DFT results

plattnerite (PbO₂), under uniaxial strain of -1% in the [001] direction; SevenNet-l3i5 (machine-learned potential); lowest zone-centre optic mode frequency (negative when imaginary) 65.69 cm⁻¹
NaMgBO₃ (space group C2/c, #15), under uniaxial strain of +1% in the [100] direction, other dimensions fixed; PBE; lowest zone-centre optic mode frequency (negative when imaginary) 54.55 cm⁻¹; orientationally averaged electronic relative permittivity ε_r,∞ 2.705; zero-frequency electronic refractive index (directional average) 1.645
AgBiPCl, sheet; LDA; lowest zone-centre optic mode frequency (negative when imaginary) 47.81 cm⁻¹
NaSr₂SiI (space group P4mm, #99); PBEsol+D3(BJ); lowest zone-centre optic mode frequency (negative when imaginary) 37.82 cm⁻¹
MgCdCo₂O₄ (space group Pm, #6); PET-OMat-S (machine-learned potential) (remark: not the ground state); lowest zone-centre optic mode frequency (negative when imaginary) 62.53 cm⁻¹
ordered Mg₀.₅Zn₀.₅O (space group R3m, #160), +2.4% (0001) biaxial strain; r²SCAN+D3(BJ)-ATM; lowest zone-centre optic mode frequency (negative when imaginary) 128.1 cm⁻¹; orientationally averaged electronic relative permittivity ε_r,∞ 3.525; zero-frequency electronic refractive index (directional average) 1.877; double refraction (n_e − n_o) -0.048
CdHgSSe (space group R3m), +2.4% uniaxial strain along [0001], other dimensions held; Stillinger-Weber (force field); lowest zone-centre optic mode frequency (negative when imaginary) 64.11 cm⁻¹
PdSiAs (space group F-43m); MACE-MPA-0 (machine-learned potential); lowest zone-centre optic mode frequency (negative when imaginary) 124.2 cm⁻¹
ordered In₀.₇₅Ga₀.₂₅ (space group Cmmm, #65), 4 GPa; LDA; lowest zone-centre optic mode frequency (negative when imaginary) 29.64 cm⁻¹
B₂PN (space group P4̄m2, #115), -0.8% (001) biaxial strain; GFN1-xTB (tight binding); lowest zone-centre optic mode frequency (negative when imaginary) 388.3 cm⁻¹
CaF₂ (space group P4/mmm, #123); PBEsol; lowest zone-centre optic mode frequency (negative when imaginary) 29.33 cm⁻¹; orientationally averaged electronic relative permittivity ε_r,∞ 2.369; zero-frequency electronic refractive index (directional average) 1.539; double refraction (n_e − n_o) 0.055; vs experimental value: CaF2 (Fm-3m): refractive index = 1.4 (average value), size of the birefringence = 0.0025 (evaporated film, from columnar microstructure, optic axis normal to film); CaF2 (fluorite, Fm-3m): electronic permittivity = 2.05 (300 K, FT-IR reflectivity and transmittance with Lorentz fit)
α-quartz SiO₂ (space group P3₁21, #152), +2% (0001) biaxial strain; PET-OMat-S+D3(BJ) (machine-learned potential); lowest zone-centre optic mode frequency (negative when imaginary) 122.2 cm⁻¹